La3Pt in Pnma
functional: r2SCAN
volume: 32.2 Å³/atom

Ag3Zn8Ga2 in R-3m, rhombohedral
functional: r2SCAN
volume: 16.1 Å³/atom

Zr5SbP2 in I4/mcm
functional: r2SCAN
volume: 19.5 Å³/atom

YInTeO6 in P312, trigonal
functional: r2SCAN
volume: 13.2 Å³/atom

K3ScU2O9 in P-3m1
functional: r2SCAN
volume: 14.8 Å³/atom

BaSr2Mg in I4/mmm, tetragonal
functional: r2SCAN
volume: 49.2 Å³/atom

barium chromate in Cmcm, orthorhombic
functional: r2SCAN
volume: 17.9 Å³/atom
lab value: BaCrO4 (Pnma): volume 15.38 Å³/atom (diffraction)

RbGdSiS4 in Pnma, orthorhombic
functional: r2SCAN+rVV10
volume: 25.3 Å³/atom

Ba2MgAg in Amm2, orthorhombic
functional: r2SCAN
volume: 40.8 Å³/atom

SrReO4F in C2/m, monoclinic
functional: r2SCAN
volume: 19.6 Å³/atom

TlAgMgCl6 in P-31c, trigonal
functional: r2SCAN+rVV10
volume: 23.9 Å³/atom

RbTlMgF6 in Imma
functional: r2SCAN
volume: 17.2 Å³/atom

YCu4Au3O12 in Im-3
functional: r2SCAN
volume: 10.3 Å³/atom

RbVOF3 in Pbam, orthorhombic
functional: r2SCAN+U
volume: 16.1 Å³/atom
lab value: volume 15.86 Å³/atom (93 K, diffraction)

Hf2Nb3Ge4 in Pnma, orthorhombic
functional: r2SCAN
volume: 17.3 Å³/atom

Y4US7 in Cm, monoclinic
functional: r2SCAN
volume: 23.3 Å³/atom